formula & space group & case & method & remark & result & experiment \\
\hline
LuInN$_2$ & P3m1 & - & DFT-PBEsol & - & conduction-band effective mass 0.14 mₑ & - \\
AuCu$_9$In$_2$ & Cmmm & external pressure of 6 GPa & optB88-vdW & - & mean density of states in a window of roughly ±0.4 eV centred on E$_F$ 0.290 states/eV per atom & - \\
MgZnO2 & R-3m & - & SevenNet-l3i5 (machine-learned potential) & - & isotropic shear modulus μ (Hill approximation) 66.02 GPa; VRH Young's modulus 174.3 GPa; E − E(Pmn21) 20.13 meV per atom & - \\
tin dioxide & P2$_1$3 & - & HSE06@PBE & - & theoretical E$_{gap}$ 3.84 eV & SnO2 (P42/mnm): band gap = 3.6 eV (n-type) \\
LiCaHfNbO6 & F-43m & - & DFT-PBEsol & - & volume per atom 12.8 Å³/atom & - \\
GeSi$_9$C$_4$ & Cm & +0.5% biaxial strain parallel to (100) & PET-MAD-S 1.6 (machine-learned potential) & - & strain energy E$_s$ 0.667 meV per atom; mean in-plane stress (negative in compression) 1.422 GPa & - \\
sarcopside-type Ni$_3$P$_2$O$_8$ & - & external pressure of 9 GPa & DFT-HSE06 & - & highest spin moment of any atom 1.738 μ_B & - \\
Ti$_4$CoAl$_7$ & Imm2 & - & DFT-PBE & - & length of lattice vector a 3.885 angstrom; unit cell dimension b 3.916 angstrom; c 24.25 angstrom; crystallographic density D$_x$ 3.955 g/cm^3; average distance from each atom to its closest neighbor 2.715 angstrom & - \\
Al$_4$PSb$_3$ & Pmm2 & - & DFT-PBE & - & volume per atom 27.6 Å³/atom & - \\
palmierite-type Sr$_3$P$_2$O$_8$ & - & - & PET-MAD-S 1.6 (machine-learned potential) & - & volume per atom 12.8 Å³/atom & volume = 12.69 Å³/atom (diffraction) \\
MnCo6Pt & P4/mmm & - & DFT-PBEsol & - & net magnetization 1.19 μB/atom & - \\
GaAlNAs & Pmm2 & -1% uniaxial strain along [001] & PBE+D3(BJ) & - & volume per atom 16.2 Å³/atom & - \\
HfZrS4 & P-1 & C2/m order with 33% unlike pairs & DFT-PBEsol & - & theoretical E$_{gap}$ 0.77 eV & - \\
SnSb$_2$Te$_4$ & I$\bar{4}$m2 & - & PW91 & - & ΔE$_f$ -0.08 eV atom⁻¹ & SnSb2Te4 (R-3m): formation enthalpy = -143.6 kJ/mol (298 K, EMF measurements) \\
BC8 germanium & - & - & DFT-PBE & - & mean density of states in a window of roughly ±0.2 eV centred on E$_F$ 0.197 states/eV per atom; isotropic shear modulus μ (Hill approximation) 37.37 GPa; VRH Young's modulus 92.34 GPa; E − E(diamond structure) 135.7 meV per atom & Ge (Fd-3m): shear modulus = 56.4 GPa (isotropic-solid value), Young's modulus = 138 GPa \\
HfZrSi$_2$O$_8$ & I$\bar{4}$m2 & - & DFT-PBEsol & doubtful & conduction-band effective mass 1.88 mₑ & - \\